DFT results

| Compound | Space group | Case | Functional | Remark | Result | experiment |
|---|---|---|---|---|---|---|
| MnSe (manganese selenide) | R-3m | Sb$_{Mn}$ center, 1 out of 14 | PBEsol | - | net spin magnetic moment per cell 4.003 Bohr magnetons; largest on-site spin moment 4.288 Bohr magnetons | - |
| Al$_4$P$_3$As(010) | Cm | film thickness 7.8 Å | rSCAN | - | ionisation energy 6.00 eV | - |
| ZnSnPAs(11-20) | R3m | film thickness 8.3 Å | PBEsol | - | ionisation energy 4.93 eV | - |
| TiSiC$_2$ | P1 | - | r2SCAN | - | cell parameter a 3.192 Å; unit-cell parameter b 3.192 Å; c-axis length 21.27 Å | - |
| ZrGeTe$_4$ | Cmc2$_1$ | - | PBE0@PBE | - | calculated minimum vertical band gap 1.608 eV | - |
| VPtNi | C2/c | (001) surface, 8.5 Å film | PBEsol | - | DOS near E$_F$ (about ±0.2 eV) 1.117 states/eV per atom | - |
| Hf2ZrC3 | P-3m1 | (10-10) surface, 5.7 Å film | r²SCAN+SOC | - | calculated band gap 0.00 eV | - |
| Ba$_4$BiAs | Cmcm | - | r²SCAN+D3(BJ) | - | DOS near E$_F$ (about ±0.4 eV) 0.530 states/eV per atom | - |
| NiAs (nickel arsenide) | - | (11-20) thin film, thickness: approx. 7 Å | PW91 | - | work function 4.74 eV | - |
| Al (aluminum) | Fm-3m | (001) surface, film thickness 4.0 Å | r²SCAN+D4 | - | surface energy 1.27 J/m2 | Al (fcc, Fm-3m): mean surface energy = 1.1 J/m² |
| CoAgCu$_3$(010) | Imm2 | film thickness 5.4 Å | EAM (force field) | - | surface energy 1.53 J/m2 | - |
| TaW2MoSe8 | Pmm2 | neutral W vacancy (site 2 of 2), 24-atom cell, from the pure elements | PBE+D3(BJ) | - | formation energy 4.85 eV | - |
| Cs$_2$Sn$_4$Cl$_5$Br$_5$ | Cm | - | LDA | - | volume 29.0 Å³ per atom | - |
| AlW2 | Fmmm | (001) surface, 6.5 Å film | r2SCAN | - | work function 5.77 eV | - |
| NbC | P63/mmc | (10-10) surface, 5.4 Å film | PBEsol | - | work function 3.80 eV | NbC (Fm-3m): work function = 4.02 eV (298 K) |
| GeSiO$_4$(010) | P2$_1$/c | film thickness 4.4 Å | PBE | - | nearest-neighbor distance averaged over all atoms 1.752 Å; height difference between the highest and lowest nuclei in the film 4.061 Å; separation of the closest pair of atoms 1.711 Å | - |
| SnSi | Pmma | (100) surface, 8.6 Å film, hydrogen-capped | PBE | - | DOS near E$_F$ (about ±0.2 eV) 0.044 states/eV per atom; surface energy γ relative to the bulk crystal and gas-phase H$_2$ 0.206 J/m2 | - |
| Co | Fm-3m | - | r2SCAN | - | DOS near E$_F$ (about ±0.4 eV) 0.721 states/eV per atom; spin polarization P close to the Fermi level -63.52 %; largest on-site spin moment 1.962 Bohr magnetons | Co (cubic close-packed (fcc), nanocrystalline, Fm-3m): ordered moment = 1.8 μB (film, 21.6 nm, for Co, 300 K, SQUID magnetometry) |
| FeB-type zirconium monosilicide(100) | - | film thickness 7.0 Å | PBEsol | doubtful: it includes the strain energy of another functional's geometry | surface energy 2.62 J/m2 | - |
| face-centered cubic iridium(001) | - | film thickness 5.8 Å | MEAM (force field) | - | surface energy 2.91 J/m2 | - |
| YNi$_2$B$_2$C (yttrium nickel borocarbide) | I4/mmm | (100) surface, film thickness 7.0 Å | RPBE | - | calculated band gap 0.00 eV | bulk YNi2B2C (I4/mmm): band gap = 0 eV (a metal, no gap) |
| ScCu2AlO4 | P-3m1 | neutral Sc vacancy, 32-atom cell | LDA | doubtful | net spin magnetic moment per cell 0.000 Bohr magnetons; largest on-site spin moment 0.000 Bohr magnetons | - |
| SnPbSi$_3$Ge$_5$ | P1 | - | PET-OMat-S (machine-learned potential) | - | Hill-averaged shear modulus G$_H$ 37.11 GPa; polycrystalline Young's modulus (Hill) 91.00 GPa; highest phonon frequency at q = 0 for the cell used in the calculation 367.9 1/cm; excess enthalpy over a mechanical mixture of C2 Sn$_2$Si$_3$Ge$_5$ and C2 Pb$_2$Si$_3$Ge$_5$ 1.108 meV per atom | - |
| Na$_2$Re$_2$AsP | P4mm | V$_{Re}$ (q = 0) center, in-plane strain: +3% biaxial, plane: (001), cell size: 24 atoms, μ$_i$ = μ$_i$(pure element) | PBEsol | doubtful: it includes the strain energy of another functional's geometry | formation energy -0.21 eV | - |
| AgCl (silver chloride) | - | (001) thin film, about 11 Å thick, with potassium in place of the outermost silver | vdW-DF-cx | - | electron affinity 1.72 eV | - |
| Zn$_3$Al$_2$S$_6$ | R3 | Ga$_{Zn}$ center, 1 out of 9 | PBE | doubtful: the moment doesn't fit the electron count, so bands are partly filled on this k-mesh | net spin magnetic moment per cell 0.865 Bohr magnetons; largest on-site spin moment 0.249 Bohr magnetons | - |
| Ge$_3$STe$_2$ | Cm | - | PBEsol | - | hole effective mass (harmonic mean over directions) 0.070 m_0; Hill-averaged shear modulus G$_H$ 31.58 GPa; polycrystalline Young's modulus (Hill) 76.98 GPa; Poisson's ratio (Voigt–Reuss–Hill average) 0.219; longitudinal acoustic velocity (polycrystalline average) 3.859 km/s | - |
| Si$_3$Ge(010) | Imm2 | 12.9 Å thick hydrogen-passivated film | PBE | - | slab thickness between the outermost non-H nuclei 10.40 Å; shortest distance between non-H atoms 2.355 Å | - |
| beta-silicon nitride(0001) | - | film thickness 7.3 Å | PBE | - | nearest-neighbor distance averaged over all atoms 1.686 Å; height difference between the highest and lowest nuclei in the film 6.410 Å; separation of the closest pair of atoms 1.612 Å | - |
| Fe$_{12}$Pt$_2$SiGe | I4/mmm | - | MACE-MPA-0 (machine-learned potential) | - | ΔH$_f$ -0.11 eV atom⁻¹ | - |
| ZrSnS4 | P2/m | - | rev-vdW-DF2 | - | volume 22.9 Å³ per atom | - |
| bcc molybdenum(110) | - | film thickness 15.4 Å | optB88-vdW | - | calculated band gap 0.00 eV | bulk Mo (Im-3m): band gap = 0 eV (a metal, no gap) |